First-principles data

Experimentally, undoped GdNbO4 (monoclinic fergusonite, C2/c) has a band gap of 4.93 eV (powder, UV-vis diffuse reflectance). DD-r²SCANH gives Zr_Nb in gadolinium niobate (C2/c, No. 15) (1 out of 4) a calculated largest E_g near the Fermi energy of 4.521 eV, a calculated E_LUMO − E_HOMO of 0.801 eV, a total spin moment per cell of 27 Bohr magnetons and a maximum local spin moment of 6.951 Bohr magnetons. rev-vdW-DF2 gives a nanosheet of Hf2ZrS3Se3 (P31m, No. 157) (2-layer) a calculated minimum vertical band gap of 1.431 eV. DFT-PBEsol gives PbFe2P4O14 (P-1, No. 2) (remark: not the ground state) a calculated largest E_g near the Fermi energy of 0.528 eV and a calculated E_LUMO − E_HOMO of 0.528 eV. DFT-PBEsol predicts that the (11-20) surface of LaAu2AgAl2 (P-3m1) (11.0 Å film) has a γ_surf of 1.19 J/m². PET-OMat-S (machine-learned potential) predicts that a (100) slab of Fe7Si (I4/mmm, No. 139) (7.9 Å thick film) has a γ_surf of 2.37 J/m². DFT-r2SCAN gives Ba3Sr3Ge2O2 (R-3m, No. 166) a formation enthalpy of -1.53 eV atom⁻¹. DFT (LDA) predicts that Sb_Pt in L12 Pt3In (1 out of 24) (remark: doubtful: it includes the strain energy of another functional's geometry) has an energy of substitution of -0.10 eV. SevenNet-0 (machine-learned potential) predicts that neutral N_i in Hf4TiCN4 (I4/m, No. 87) (30-atom cell, μ_i = μ_i(pure element)) has a ΔE_f of 1.18 eV. DFT-r2SCAN gives a (010) slab of YNbN2 (Pnma, No. 62) (6.5 Å thick film) a WF of 3.33 eV. In the lab, Al0.75Ga0.25N (alloy, wurtzite, P63mc) shows a band gap of 5.25 eV (film, 300 K, deep-UV photoluminescence). DFT-HSE06 predicts that C substituting for N in GaAl3N4 (I-42m) (1 in 20) has a calculated largest E_g near the Fermi energy of 2.369 eV, a calculated E_LUMO − E_HOMO of 1.534 eV, a total spin moment per cell of 1 Bohr magnetons and a maximum local spin moment of 0.451 Bohr magnetons. r²SCAN+rVV10 gives a nanosheet of chromium selenide bromide (P3m1, No. 156) (3-layer) a net magnetization of 1.00 μB/atom. HISS gives EuSeO3Cl (Pnma, No. 62) a maximum local spin moment of 5.929 Bohr magnetons. DFT-r2SCAN predicts that neutral v_Mn in MnFe3Ni4 (P2/m, No. 10) (32-atom cell, μ_i = μ_i(pure element)) (remark: doubtful: it includes the strain energy of another functional's geometry) has a ΔE_f of 1.09 eV. DFT-r2SCAN gives gallium vanadate (C2/m, No. 12) a calculated band gap E_g of 2.57 eV. DFT-HSE06 predicts that RbKCdO2 (I4mm, No. 107) has a calculated band gap E_g of 2.99 eV. DFT (LDA) predicts that Se substituting for Br (4-fold site) in Na2FeBr4 (Cmmm) (1 in 16) has a total spin moment per cell of 17 Bohr magnetons and a maximum local spin moment of 3.640 Bohr magnetons.